Simulation summary

yttrium gallium oxide Y3GaO6 (Cmc21, #36) by r2SCAN+rVV10 => static dielectric constant 13.0
TiVGeC (P-3m1), (10-12) surface by r2SCAN => γ_surf 2.19 J/m^2
Ba2LaNbO6 (C2/m) by r2SCAN => calculated density 6.18 g cm⁻³, crystal binding energy relative to isolated atoms 6.44 eV/atom
AgGe3Te4 (Pm, #6) by r2SCAN => bulk modulus B 37 GPa
RaAl(BO3)F2 (P-62c) by r2SCAN => calculated density 5.68 g cm⁻³, signed distance to the hull of all other phases (positive above) -31 meV/atom, crystal binding energy relative to isolated atoms 6.12 eV/atom
titanium nitride Ti6N5 (C2/m, #12) by PBEsol => formation energy per atom -1.85 eV/atom
terbium iron gallium carbide Tb2Fe14Ga3C2 (C2/m, #12) by r2SCAN (remark: 4f levels left out) => calculated energy gap 0.00 eV
iron iridium silicide Fe5IrSi2 (P-4m2, #115) by r2SCAN+DMFT at 600 K with a fixed double counting => relative change in resistivity for a tenfold reduction in the assumed scattering rate 4 %, DMFT power factor in the paramagnetic state at 600 K 2.7 μW/(cm K²), paramagnetic-state electron thermal conductivity at 600 K from dynamical mean-field theory 8.5 W m⁻¹ K⁻¹
strontium aluminum niobate (Fm-3m, #225) by r2SCAN => formation energy per atom -3.29 eV/atom
strontium niobium oxide SrNbO3 (Pnma, #62) by r2SCAN+rVV10 => magnetic moment per atom 0.00 μ_B/atom
Sc3AsS2 (C2/m) by r2SCAN => V/N 18.7 Å³ per atom
zinc aluminate spinel (Fd-3m, #227) by r2SCAN0 => calculated energy gap 7.33 eV
Tl2Ti4O9 (C2/m), gap: HSE06, wavelength: 589, thickness: 500 by r2SCAN with independent particles and HSE06's gap, where absorption reaches 1 per μm (remark: by direct transitions alone, 0.27 eV above the indirect gap) => absorption onset (α = 1 μm⁻¹) 4.22 eV
intermetallic Hf2VFeAl2 (Amm2, #38) by r2SCAN => attenuation length at a wavelength of 30.4 nm from time-dependent DFT 11.9 nm, attenuation length at a wavelength of 58.4 nm from time-dependent DFT 29.0 nm, TDDFT reflectance at 30.4 nm 1.04 %, TDDFT reflectance at 58.4 nm 6.6 %
ordered BeTe0.5Se0.5 (I-42d, #122) by r2SCAN+rVV10 => V/N 19.6 Å³ per atom
Cu2Mg(PO4)2 (P1, #1) by r2SCAN+U+rVV10 (remark: without scattering by spins) => κph,a (300 K, r2SCAN+U BTE) 7.71 W m⁻¹ K⁻¹, b-axis κL at room temperature from the phonon BTE with r2SCAN+U 6.12 W m⁻¹ K⁻¹, lattice thermal conductivity along the c axis at room temperature (BTE, r2SCAN+U) 7.16 W m⁻¹ K⁻¹, average lattice thermal conductivity of the isotopically pure crystal at room temperature (BTE, r2SCAN+U) 6.73 W m⁻¹ K⁻¹, lattice thermal conductivity along the most conductive direction at room temperature (dispersion-corrected r2SCAN+U) 8.46 W m⁻¹ K⁻¹
intermetallic CaRhIn4(011) surface (Pmma, #51) by r2SCAN => γ_surf 0.86 J/m^2
yttrium gallium sulfide Y3GaS6 (Cmc21, #36), (221) slab by r2SCAN => γ_surf 0.60 J/m^2
CrB-type YGe by linear response in r2SCAN => electron-phonon coupling constant λ 0.32
lutetium manganese gallium silicide Lu3Mn3Ga2Si (P-62m, #189), (21-30) slab by r2SCAN => γ_surf 1.67 J/m^2
calcium palladium fluoride CaPdF4 (I4/mcm, #140) by r2SCAN+rVV10 => V/N 13.2 Å³ per atom
PdCrSbO6 (P42nm) by r2SCAN+U => V/N 10.7 Å³ per atom
intermetallic MnFeAl (P4/nmm, #129) by r2SCAN+rVV10 => energy width of the hyperbolic regime 0.00 eV, C* 5, lightness index L* 79, CIELAB a* 1, CIE 1976 colour parameter b* 5, lowest plasma energy Ep over electric-field directions 2.52 eV
Bi2SeS2 (R-3m, #166) by strained cells' stresses (r2SCAN+D4) => AMSET input longitudinal modulus 57 GPa
magnesium mercury zinc selenide MgHg2ZnSe4 (I-4, #82) by HSE06 => calculated smallest valence-to-conduction band separation at the same k-point 1.35 eV
cubic Hf3N4 (I-43d) by Boltzmann equation in r2SCAN => r2SCAN Boltzmann-equation mean phonon linewidth relative to frequency at room temperature 1.37 %
intermetallic Sc5ZrCo4 (P4/mmm, #123) by r2SCAN+DMFT at 600 K with a fixed double counting => relative change in resistivity for a tenfold reduction in the assumed scattering rate 82 %
wulfenite (lead(II) molybdate) by r2SCANh => formation energy per atom -1.94 eV/atom; vs expt.: formation enthalpy = -1052 kJ/mol, or -1.818 eV/atom (solution calorimetry)
intermetallic InSnBi (I4mm, #107) by Meep, on r2SCAN+rVV10 => contrast for dense lines and spaces on the mask 94.6 %, reticle-induced offset in best focus between two pitches 20.0 nm
strontium tin arsenide Sr5Sn2As6 (Pbam, #55) by r2SCAN+rVV10 => calculated density 5.00 g cm⁻³, signed distance to the hull of all other phases (positive above) -17 meV/atom, crystal binding energy relative to isolated atoms 3.79 eV/atom
MgHgSeS (P3m1, #156) by r2SCAN+rVV10 => V/N 25.7 Å³ per atom
Y5CuTe4 (I4/m) by r2SCAN => shear modulus 34 GPa, modulus of elasticity 86 GPa